DFT results

crystal & space group & functional & result & observed \\
\hline
LiCaAlF6 & R3 & HSE06 & volume per atom 12.4 Å^3/atom & LiCaAlF6 (P-31c): volume = 11.63 Å³/atom (diffraction) \\
SbAsCl3F5 & P21/m & r2SCAN+D4 & volume per atom 20.2 Å^3/atom & - \\
NaCuZrS$_3$ (sodium copper zirconium sulfide) & Cmcm & HSE06 & calculated E$_g$^dir 1.42 eV & band gap = 1.4 eV (powder, diffuse reflectance) \\
Hg$_5$Te$_3$ (mercury telluride) & P3m1 & r²SCAN & mass per unit volume 8.33 g cm⁻³; cohesive energy E$_c$ 1.24 eV atom⁻¹; density of states at the Fermi level 0.11 per eV per atom & - \\
BaLu$_2$F$_8$ (barium lutetium fluoride) & C2/m & HSE06 & volume per atom 13.7 Å^3/atom & - \\
Na$_2$CoO$_2$ (sodium cobalt oxide) & Pnma & r²SCAN & net magnetization 0.00 μ_B/atom & - \\
Ba$_3$Co(CN)$_3$ & P6$_3$/m & GGA-PBE & calculated E$_g$^dir 1.27 eV & - \\
KPdMoF$_6$ (potassium palladium molybdenum fluoride) & P4/nmm & r2SCAN+U & maximum on-site magnetic moment 1.72 μB; saturation magnetisation μ_0M_s 0.00 T & - \\